formula & space group & case & measured & functional & remark & V/N [Å³/atom] \\
\hline
AsNO2F6 & C2/m & at 1 GPa & - & HSE06+D3 & - & 12.4 \\
ZrSnPt$_2$Se$_8$ & P2/m, monoclinic & - & - & rev-vdW-DF2 & - & 23.4 \\
Zr$_2$TiCo$_3$Cu$_6$ & Fmmm, orthorhombic & under biaxial strain of +1.6% in the (001) plane & - & EAM (force field) & doubtful: it relaxed to a cell whose proportions differ from the given one's by over 8% & 13.6 \\
ordered Hg$_{0.25}$Cd$_{0.75}$S & R3m, rhombohedral & - & - & DFT (r2SCAN) & - & 25.6 \\
Cs$_2$K$_3$AuO$_2$Te & P-4m2, tetragonal & - & - & r2SCAN+D3(BJ)-ATM & - & 33.3 \\
TaVPd & P4mm, tetragonal & external pressure of 3 GPa & - & PET-OMat-S (machine-learned potential) & - & 15.4 \\
MgHF & Pmn2$_1$, orthorhombic & - & - & DFT (r2SCAN) & - & 10.4 \\
C5FeO5 & C2/c & at 2 GPa & C5FeO5 (C2/c) at ambient pressure: volume 16.01 Å³/atom (diffraction) & r2SCAN+rVV10 & - & 13.2 \\
strontium peroxide & Pnma, orthorhombic & - & SrO2 (I4/mmm): volume 13.76 Å³/atom (diffraction) & PET-OMat-S (machine-learned potential) & - & 17.7 \\
Pd$_3$Si$_4$ & C2/m, monoclinic & under biaxial strain of +3% in the (100) plane & - & DFT (r2SCAN) & - & 16.2 \\
zinc-blende strontium oxide & - & - & SrO (Fm-3m): volume 17.18 Å³/atom (diffraction) & hybrid DFT (HSE06) & - & 21.8 \\
Zn$_3$Al$_2$S$_5$Se & R3, rhombohedral & - & - & DFT (r2SCAN) & - & 21.2 \\
ordered In$_{0.5}$Ga$_{0.5}$S$_{0.5}$Se$_{0.5}$ & Pmn2$_1$, orthorhombic & under biaxial strain of +2% in the (001) plane & - & DFT (PBEsol) & doubtful: it relaxed to a cell whose proportions differ from the given one's by over 8% & 23.3 \\
Ca4MgTe5 & R-3m & at 1.5 GPa & - & hybrid DFT (HSE06) & - & 30.1 \\
NiZn$_7$ & Fm-3m, cubic & - & - & DFT (PBEsol) & - & 13.1 \\
BaRu3Cu2 & P6/mmm & - & - & hybrid DFT (HSE06) & - & 17.2 \\
SRO & P6$_3$mc, hexagonal & external pressure of 15 GPa & SrRuO3 (Pnma) at ambient pressure: volume 12.08 Å³/atom (diffraction) & vdW-DF2 & - & 12.6 \\
Cu$_2$CdSnTe$_4$ & I-42m, tetragonal & under biaxial strain of +1.2% in the (110) plane & - & BEEF-vdW & - & 32.5 \\
K3GaF6 & I4/m & - & K3GaF6 (Fm-3m): volume 16.26 Å³/atom (diffraction) & DFT (r2SCAN) & - & 16.1 \\
barium nickelate & P6$_3$mc, hexagonal & under biaxial strain of -1% in the (10-10) plane & unstrained BaNiO3 (P63mc): volume 13.20 Å³/atom (diffraction) & DFT (r2SCAN) & - & 13.0 \\
ScBi$_3$Se$_4$Te$_2$ & Cm, monoclinic & - & - & PET-OMat-S+D3(BJ) (machine-learned potential) & - & 29.0 \\
selenium hexafluoride & Im-3m, cubic & external pressure of 6 GPa & - & DFT (LDA) & - & 12.1 \\
GdMn2Si2 & I4/mmm & +1.6% biaxial strain in the (001) plane & - & SevenNet-l3i5 (machine-learned potential) & - & 16.2 \\
Mg$_2$La$_3$Sn & Cmmm, orthorhombic & +1.2% axial strain in the [010] direction & - & BEEF-vdW & - & 31.4 \\
C4H4N8 & P21/c & at 0.5 GPa & C4H4N8 (P21/c) at ambient pressure: volume 10.39 Å³/atom (93 K, diffraction) & r2SCAN+D4 & - & 9.9 \\
Nb$_5$Mo$_4$ & P-3m1, trigonal & - & - & DFT (PBEsol) & - & 16.4 \\
CuScS2 & P-4m2 & - & CuScS2 (P3m1): volume 18.40 Å³/atom (diffraction) & vdW-DF2 & - & 23.1 \\
BeHg$_4$Te$_5$ & I-4, tetragonal & under biaxial strain of +2.4% in the (001) plane & - & PET-OMat-S (machine-learned potential) & - & 34.0 \\
ordered Ga$_{0.8}$Al$_{0.2}$Sb & Cm, monoclinic & under biaxial strain of +0.8% in the (11-20) plane & - & DFT (r2SCAN) & - & 29.3 \\
HfZr$_2$CrC$_4$ & P1, triclinic & Cm ordering & - & DFT (PBEsol) & - & 11.5 \\
MgNiGa$_5$ & P4/mmm, tetragonal & - & - & DFT (PBEsol) & - & 16.2 \\
Ir$_8$Ni & I4/mmm, tetragonal & +0.75% axial strain in the [100] direction & - & GFN1-xTB (tight binding) & - & 15.2 \\